{"compound": "rhombohedral Al8As7Sb", "space_group": "R3, rhombohedral", "method": "PBEsol", "formation energy per atom [eV per atom]": -0.3}
{"compound": "orthorhombic Ni3Fe", "space_group": "Pmmn, orthorhombic", "system": "under biaxial strain of -2% in the (001) plane", "method": "r2SCAN", "density of states within about 0.2 eV of the Fermi energy [states/eV per atom]": 0.645, "spin polarization near the Fermi level [%]": -60.39, "largest atomic spin magnetic moment [μ_B]": 3.038, "measured": "unstrained Ni3Fe (phase not stated): ordered moment 2.97 μB (for Fe, ordered alloy, order about 0.9 assumed, neutron diffraction)"}
{"compound": "orthorhombic RbNa5As2", "space_group": "Immm, orthorhombic", "system": "under biaxial strain of +1% in the (010) plane", "method": "PBEsol+D3(BJ)", "calculated energy band gap [eV]": 0.0}
{"compound": "monoclinic C16H28N2O2Hg", "space_group": "C2, monoclinic", "method": "LDA", "harmonic average of the effective mass of holes over crystal directions [m_e]": 4.891}
{"compound": "Ta2Ir5RuGe4", "space_group": "I4/mmm", "method": "PBEsol", "calculated energy band gap [eV]": 0.0}
{"compound": "Hf5ZrZn2O2", "space_group": "Amm2", "system": "at 8 GPa", "method": "PBEsol", "density of states within about 0.2 eV of the Fermi energy [states/eV per atom]": 0.633}
{"compound": "tetragonal Zr3Fe2Cu", "space_group": "P4/mmm, tetragonal", "method": "PBEsol", "formation energy per atom [eV per atom]": -0.2}
{"compound": "rhombohedral Pt3Cu4", "space_group": "R3m, rhombohedral", "system": "at a pressure of 6 GPa", "method": "PBEsol", "density of states within about 0.2 eV of the Fermi energy [states/eV per atom]": 0.484}
{"compound": "trigonal BaCrV2O8", "space_group": "P-3m1, trigonal", "method": "AM05", "calculated energy band gap [eV]": 0.0}
{"compound": "monoclinic Au6In5", "space_group": "C2/m, monoclinic", "system": "uniaxial strain ∥ [100]: -4.5%, transverse dimensions constant", "method": "TM", "remark": "doubtful: it relaxed to a cell whose proportions differ from the given one's by over 8%", "density of states within about 0.4 eV of the Fermi energy [states/eV per atom]": 0.306, "total energy per atom referenced to zero strain [meV atom⁻¹]": 24.74, "σ (uniaxial, tension positive) [GPa]": -9.539}
{"compound": "trigonal ScIn5B2N8", "space_group": "P3m1, trigonal", "method": "LAK", "V/N [Å3/atom]": 14}
{"compound": "cubic RuCoPtAl", "space_group": "F-43m, cubic", "method": "r2SCAN", "remark": "doubtful", "V/N [Å3/atom]": 14}
{"compound": "trigonal RbFeO6I", "space_group": "P312, trigonal", "method": "SCAN", "average electron effective mass [m_e]": 3.36}
{"compound": "VRh", "space_group": "Cmmm", "system": "-3% biaxial strain in the (001) plane", "method": "r2SCAN", "V/N [Å3/atom]": 13, "measured": "unstrained VRh (P4/mmm): volume 13.58 Å³/atom (diffraction)"}
{"compound": "monoclinic Pd2PtSn4", "space_group": "C2/m, monoclinic", "method": "MACE-MPA-0 (machine-learned potential)", "Voigt–Reuss–Hill shear modulus [GPa]": 24.66, "E_VRH [GPa]": 66.74, "Poisson's ratio from the Hill-averaged bulk and shear moduli": 0.353, "vL (polycrystal) [km s⁻¹]": 3.360, "isotropic aggregate VS [km s⁻¹]": 1.601, "Debye temperature from elastic constants [K]": 192.0}
{"compound": "monoclinic NaBiZr2O6", "space_group": "C2/m, monoclinic", "method": "PBEsol", "Debye temperature from elastic constants [K]": 319.3}
{"compound": "hexagonal Fe3SnS2", "space_group": "P6_3/mmc, hexagonal", "method": "HSE06", "magnetization M [μB/atom]": 1.5}
{"compound": "tetragonal TiSnPt10P2", "space_group": "I4/mmm, tetragonal", "method": "r2SCAN", "calculated density [g/cm3]": 16.60, "mean nearest-neighbor separation [Å]": 2.548, "a [Å]": 5.600, "cell length c [Å]": 13.91, "mean distance d_avg of the 12 nearest atoms from the Sn site [Å]": 2.844}
{"compound": "rhombohedral HfSnPtSe6", "space_group": "R3, rhombohedral", "system": "at a pressure of 1 GPa", "method": "HSEsol", "calculated energy band gap [eV]": 1.1}
{"compound": "La4PtPS2", "space_group": "P2/m", "method": "r2SCAN", "V/N [Å3/atom]": 27}
{"compound": "hexagonal ZrNiGa", "space_group": "P-62m, hexagonal", "method": "PBEsol", "formation energy per atom [eV per atom]": -0.7}
{"compound": "tetragonal LaNiGa3", "space_group": "I4mm, tetragonal", "system": "uniaxial strain ∥ [001]: +1.5%, transverse dimensions constant", "method": "r2SCAN", "calculated energy band gap [eV]": 0.0}
{"compound": "TaNiGe", "space_group": "Pnma", "method": "TPSS", "remark": "doubtful: it includes the strain energy of another functional's geometry", "formation energy per atom [eV per atom]": -0.5}
{"compound": "orthorhombic Mn14FeGa", "space_group": "Amm2, orthorhombic", "method": "SevenNet-0 (machine-learned potential)", "bulk elastic modulus [GPa]": 218}
{"compound": "monoclinic Fe3Ag5CoNi", "space_group": "Pm, monoclinic", "method": "PBEsol", "V/N [Å3/atom]": 14}
{"compound": "TiS2", "space_group": "R-3m", "system": "at 2 GPa", "method": "BEEF-vdW", "density of states within about 0.2 eV of the Fermi energy [states/eV per atom]": 0.126}
{"compound": "In3P2As", "space_group": "I-4m2", "method": "r2SCAN", "a [Å]": 4.226, "cell length c [Å]": 17.90, "calculated density [g/cm3]": 5.000, "mean nearest-neighbor separation [Å]": 2.577}
{"compound": "rhombohedral Cd3Zn5Se4Te4", "space_group": "R3m, rhombohedral", "system": "-0.75% strain applied along the [0001] axis", "method": "PBEsol", "total energy per atom referenced to zero strain [meV atom⁻¹]": 0.389, "σ (uniaxial, tension positive) [GPa]": -0.551}
{"compound": "orthorhombic YIn3AlN5", "space_group": "Imm2, orthorhombic", "method": "mBJ", "average electron effective mass [m_e]": 0.22}
{"compound": "Co4NiVS8", "space_group": "R3m", "method": "r²SCAN+rVV10", "remark": "doubtful: it includes the strain energy of another functional's geometry", "formation energy per atom [eV per atom]": -0.7}
{"compound": "tetragonal HfTa3Cr4", "space_group": "P4/mmm, tetragonal", "method": "BLYP", "density of states within about 0.2 eV of the Fermi energy [states/eV per atom]": 1.311}
{"compound": "trigonal Sr6Pt2Au", "space_group": "P-31m, trigonal", "system": "under biaxial strain of -2.4% in the (0001) plane", "method": "PBEsol", "V/N [Å3/atom]": 36}